First-principles data

compound & symmetry & experimental value & method & bulk modulus K [GPa] \\
\hline
hexagonal BaCaSi & P$\bar{6}$2m, no. 189 & - & r2SCAN+rVV10 & 34 \\
trigonal CaHgSn$_{2}$P$_{2}$ & P$\bar{3}$m1, no. 164 & - & r2SCAN & 24 \\
tetragonal MgHgIn$_{4}$Se$_{8}$ & P$\bar{4}$, no. 81 & - & r2SCAN+rVV10 & 33 \\
cubic V$_{6}$Ni$_{16}$Si$_{7}$ & Fm$\bar{3}$m, no. 225 & - & r2SCAN & 202 \\
Mn6Sn2C & Fm-3m & - & r2SCAN & 88 \\
monoclinic Bi$_{31}$TcAs$_{16}$TeS$_{31}$ & Pm, no. 6 & - & r2SCAN+rVV10 & 37 \\
orthorhombic FrPrF$_{4}$ & Pnma, no. 62 & - & r2SCAN+rVV10 & 63 \\
CsZr5N6 & P-3m1 & - & r2SCAN+rVV10 & 179 \\
orthorhombic AcZrO$_{2}$N & Pna2$_{1}$, no. 33 & - & r2SCAN & 170 \\
orthorhombic Ba$_{4}$Be$_{3}$SiO$_{6}$N$_{2}$ & Pmna, no. 53 & - & r2SCAN+rVV10 & 110 \\
cubic magnesium dioxide & - & - & r2SCAN & 143 \\
Ba39TcBi16O16 & I4/mmm & - & r2SCAN+rVV10 & 39 \\
rhombohedral Sc$_{2}$Zr$_{7}$O$_{2}$N$_{8}$ & R$\bar{3}$m, no. 166 & - & r2SCAN & 214 \\
monoclinic ScTi$_{2}$O$_{5}$ & Cc, no. 9 & - & r2SCAN+U & 187 \\
Cr2Al3SiC & Fd-3m & - & PBEsol & 138 \\
monoclinic FeNi$_{3}$ & C2/m, no. 12 & - & r2SCAN & 209 \\
monoclinic La$_{6}$As$_{2}$Te$_{3}$Se & C2/m, no. 12 & - & r2SCAN+rVV10 & 66 \\
cubic Sc$_{7}$C$_{2}$O$_{6}$ & Fm$\bar{3}$m, no. 225 & - & r2SCAN & 168 \\
Mg2P2Se6 & R-3 & - & r2SCAN+rVV10 & 28 \\
TbRu2Si2 & I4/mmm & - & r2SCAN & 161 \\
TaMoGaB3 & Cmcm & - & r2SCAN & 259 \\
orthorhombic HgInNaTe$_{5}$Zn$_{2}$ & P2$_{1}$2$_{1}$2$_{1}$, No. 19 & - & r2SCAN+rVV10 & 33 \\
CaFe3O(PO4)3 & P21/m & - & r2SCAN+U & 102 \\
tetragonal beryllium diphosphide & I4$_{1}$/amd, no. 141 & - & r2SCAN+rVV10 & 100 \\
pyrite-type platinum diarsenide & - & bulk modulus = 224 GPa (cubic pyrite, powder, synchrotron X-ray diffraction in diamond anvil cell) & r2SCAN & 153 \\
orthorhombic Ti$_{3}$O & Pmma, no. 51 & - & r2SCAN & 151 \\
monoclinic CuAlSiTe$_{4}$ & Pc, no. 7 & - & r2SCAN+rVV10 & 39 \\
InAl3P4 & P-43m & - & r2SCAN & 84 \\
rhombohedral MgCrN$_{2}$ & R$\bar{3}$m, no. 166 & - & r2SCAN & 210 \\
tetragonal PtGe$_{3}$O$_{8}$ & P$\bar{4}$2$_{1}$m, no. 113 & - & r2SCAN & 256 \\
Ca3WO6 & R-3 & - & PBEsol & 116 \\
trigonal Zn$_{3}$TeSe$_{2}$ & P3m1, no. 156 & - & r2SCAN & 59 \\